Simulation summary

At the GGA-PBEsol level, Zr2Co2Sn (Cmmm) shows an E_f of -0.48 eV atom⁻¹.
At the optB88-vdW level, SrCaO2 (I41/amd) shows a C33 of 210.8 GPa, a C44 of 65.64 GPa, a Poisson's ratio from the Hill-averaged bulk and shear moduli of 0.224, a longitudinal wave velocity of the polycrystalline aggregate of 6.796 km s⁻¹, a polycrystalline transverse sound velocity of 4.055 km s⁻¹ and an elastic-constant Debye temperature T_D of 533.9 K.
At the Stillinger-Weber (force field) level, CdHg2S3 (I-4m2) shows a C44 of 34.30 GPa, a Poisson's ratio from the Hill-averaged bulk and shear moduli of 0.306, a longitudinal wave velocity of the polycrystalline aggregate of 3.950 km s⁻¹, a polycrystalline transverse sound velocity of 2.089 km s⁻¹ and an elastic-constant Debye temperature T_D of 237.7 K.
According to PET-OMAD-S (machine-learned potential), B2 CoGa (Pm-3m) (at 6 GPa) has a V/N of 11.1 Å³/atom. When CoGa (Pm-3m) at ambient pressure is measured, the volume is 11.98 Å³/atom (diffraction).